DFT results

According to r2SCAN, ReV₃ (Fm3̄m) has a cell volume per atom of 13.4 Å³ per atom. At the GFN1-xTB (tight binding) level, InGa2AlAs2P2 (P2) shows a cell volume per atom of 23.2 Å³ per atom. At the HISS level, GaZr₂Sb₃ (P4̄m2) shows a cell volume per atom of 22.1 Å³ per atom. According to r2SCAN, Zn₂NbTi (P4/mmm) (under uniaxial strain of -2% in the [100] direction) has a cell volume per atom of 15.4 Å³ per atom. According to LDA, VCsTe₃ (C222₁) has a cell volume per atom of 30.3 Å³ per atom. At the r2SCAN level, beta-gallium(III) selenide (Cc) shows a cell volume per atom of 25.2 Å³ per atom. When it is measured, the volume is 24.56 Å³/atom (diffraction). According to HSE06, Hg3ZnTe4 (Amm2) has a cell volume per atom of 33.5 Å³ per atom. At the r2SCAN level, Ti₂Se₃ (R3̄c) ((0001) plane strained biaxially by +1%) shows a cell volume per atom of 21.0 Å³ per atom. At the MACE-MPA-0 (machine-learned potential) level, Al₄NiRhRu₂ (Pmm2) shows a cell volume per atom of 13.2 Å³ per atom. At the PBEsol level, magnesium selenide (R3m) (under uniaxial strain of +1.6% in the [11̄00] direction) shows a cell volume per atom of 26.3 Å³ per atom. According to r2SCAN, GaAlB₂Sb₃As (Pm) has a cell volume per atom of 22.0 Å³ per atom. According to PET-OMAD-S (machine-learned potential), MgLa2GeO6 (R-3) (+2% uniaxial strain along [11-20]) has a cell volume per atom of 12.0 Å³ per atom. According to SG4, InMo₃ (Pm3̄n) has a cell volume per atom of 16.2 Å³ per atom. According to PBEsol, Ga₃InN₄ (Cm) has a cell volume per atom of 12.3 Å³ per atom. At the MACE-MPA-0 (machine-learned potential) level, Ir₂AsPO₈ (Imm2) shows a cell volume per atom of 10.3 Å³ per atom. According to PET-OMat-S+D3(BJ) (machine-learned potential), Ga₅InSe₆ (Cm) has a cell volume per atom of 25.3 Å³ per atom. At the LDA level, Sc2Zn3Ge (R-3m) shows a cell volume per atom of 15.8 Å³ per atom. At the r2SCAN level, C54 Al₂Ru ((100) plane strained biaxially by -0.5%) shows a cell volume per atom of 13.6 Å³ per atom. According to LDA, Zn₃Cd₂S₂Se₃ (Imm2) (under uniaxial strain of -0.75% in the [010] direction) has a cell volume per atom of 22.6 Å³ per atom. According to PET-OMat-S (machine-learned potential), Zn₂Pd₂MgBa (P3̄m1) ((112̄0) plane strained biaxially by -0.5%) has a cell volume per atom of 22.0 Å³ per atom. According to CHGNet 0.3.0 (machine-learned potential), L12 Pd₃Ti (under uniaxial strain of -1.5% in the [111] direction) has a cell volume per atom of 15.1 Å³ per atom. When unstrained Pd3Ti (Pm-3m) is measured, the volume is 13.94 Å³/atom (diffraction). According to PBEsol, TaVPt6 (Cmmm) (+1.6% biaxial strain in the (001) plane) has a cell volume per atom of 15.2 Å³ per atom. According to PBEsol, Ba2Zn2GePb (Amm2) has a cell volume per atom of 29.3 Å³ per atom. According to HSE06, NbSnHf₂O₈ (Cmm2) has a cell volume per atom of 12.3 Å³ per atom. At the PBEsol level, Y₂CF₂ (P3̄m1) shows a cell volume per atom of 14.4 Å³ per atom. At the BEEF-vdW level, CoNiTa₄ (I422) shows a cell volume per atom of 15.7 Å³ per atom. According to PBE0, Sn₆Si₃Ge (R3m) (at 1.5 gigapascals) has a cell volume per atom of 28.1 Å³ per atom. At the r²SCAN+D3(BJ)+SOC level, Ti₂TaHfN₄ (Pmm2) shows a cell volume per atom of 10.2 Å³ per atom. According to r2SCAN, MgZrIrAl (F-43m) has a cell volume per atom of 16.6 Å³ per atom. At the PBEsol level, inverse perovskite PbSr₃O ((110) plane strained biaxially by +2%) shows a cell volume per atom of 27.6 Å³ per atom. In the lab, unstrained PbSr3O (Pm-3m) shows a volume of 27.32 Å³/atom (diffraction). At the PET-OMat-S (machine-learned potential) level, Pt₂FeTi (Fmmm) shows a cell volume per atom of 14.5 Å³ per atom. At the r²SCAN+rVV10 level, GeBi₂Te₄ (R3̄m) (under uniaxial strain of +1.5% in the [11̄00] direction) shows a cell volume per atom of 32.7 Å³ per atom. Experimentally, unstrained GeBi2Te4 (R-3m) has a volume of 29.61 Å³/atom (diffraction).